DFT results

[r2SCAN] scandium indium zinc selenide ScInZnSe3 [P21/m]: unit-cell edge length a = 7.997 angstrom, cell length b = 3.933 angstrom, c = 10.62 angstrom
[LDA] intermetallic Mg4AgCu [I422], (100) face, 6.5 Å film (remark: doubtful): average DOS within approximately ±0.2 eV of the Fermi level = 0.429 states/eV per atom
[HSE06] ZrHf5C3N3 [P3m1]: average DOS within approximately ±0.4 eV of the Fermi level = 0.183 states/eV per atom
[PBEsol] intermetallic PtPd4Bi [C2/m]: E_form = -0.17 eV per atom
[mBEEF] LiCN4H2O [P-1], sheet, 2 layers: EA = 1.60 eV
[PBEsol] barium chromium oxide Ba3Cr2O8 [R-3m]: unit-cell edge length a = 5.684 angstrom, c = 21.21 angstrom; vs experiment: a = 5.745, c = 21.388 Å (296 K, diffraction)
[rev-vdW-DF2] chalcopyrite CdSnAs2 [I-42d]: E_form = -0.09 eV per atom; vs experiment: formation enthalpy = -60.7 kJ/mol
[PET-OMAD-S (machine-learned potential)] PtAu4Ag [Cmc21]: wavenumber of the lowest-lying optical phonon at the Brillouin zone centre (negative if imaginary) = 36.30 cm^-1
[PBEsol] Sc8C2N3 [C2/m]: average DOS within approximately ±0.4 eV of the Fermi level = 0.556 states/eV per atom, Voigt–Reuss–Hill shear modulus = 86.63 GPa, VRH Young's modulus = 210.7 GPa, isotropic Poisson ratio (VRH) = 0.216, longitudinal sound velocity vl (polycrystalline) = 8.040 km s⁻¹, isotropic aggregate VS = 4.840 km s⁻¹
[LDA] copper zinc aluminum selenide Cu2ZnAlSe4 [I-42m], aluminum-site cadmium (CdAl), 1 in 4: average DOS within approximately ±0.4 eV of the Fermi level = 0.511 states/eV per atom
[PBEsol] intermetallic AgRu [R-3m], (11-20) face, 9.5 Å film: surface energy = 1.86 J m-2
[r2SCAN] wolframite-type VFeO4 [P2/c], neutral oxygen self-interstitial (O_i), 24-atom cell (remark: not the ground state): largest displacement magnitude among host-lattice atoms = 0.758 angstrom
[HSE06] intermetallic Y2AgSn [P4/mmm], silver-site gold (AuAg), 1 in 8: substitutional energy = -0.85 eV
[r2SCAN] titanium telluride Ti5Te4 [I4/m], titanium-site cerium (CeTi) (12-fold site), 1 in 15: average DOS within approximately ±0.4 eV of the Fermi level = 0.832 states/eV per atom
[BLYP] intermetallic Mg3RhPt2 [P-3m1], magnesium-site cadmium (CdMg) (next to 4 Pt and 4 Rh), 1 in 24 (remark: doubtful: it includes the strain energy of another functional's geometry): substitutional energy = 1.22 eV
[LDA] intermetallic Ru3Co3Ni2Al4 [P2/m], cobalt-site palladium (PdCo) (8-fold site), 16.7% Pd: average DOS within approximately ±0.4 eV of the Fermi level = 1.026 states/eV per atom, spin polarization ratio near the Fermi energy = -4.00 %, highest spin moment of any atom = 0.399 μB
[vdW-DF3-opt2] barium scandium sulfide BaSc2S3 [P-3m1], (11-20) face, 3.8 Å film (remark: doubtful: it includes the strain energy of another functional's geometry): surface energy = 0.83 J m-2
[HSE06] MgZn2-type Cd2Ca: calculated energy gap = 0.00 eV
[MVS] calcium scandium zinc sulfide Ca3Sc3ZnS8 [R-3m]: average DOS within approximately ±0.4 eV of the Fermi level = 0.223 states/eV per atom
[MVS] In3BP4 [Pmm2] (remark: doubtful): CBM effective mass = 0.32 mₑ
[r2SCAN] CrAsSe [Pca21]: highest spin moment of any atom = 3.071 μB
[r2SCAN+D3(BJ)] niobium germanide Nb3Ge2 [P4/mbm], (100) face, 3.4 Å film: surface energy = 2.70 J m-2
[r2SCAN] calcium rhodium germanide CaRh2Ge2 [P4/nmm], (100) face, 4.2 Å film: surface energy = 1.23 J m-2
[LDA] silver sulfide Ag2S3 [Fdd2], (100) face, 12.0 Å film: calculated energy gap = 0.95 eV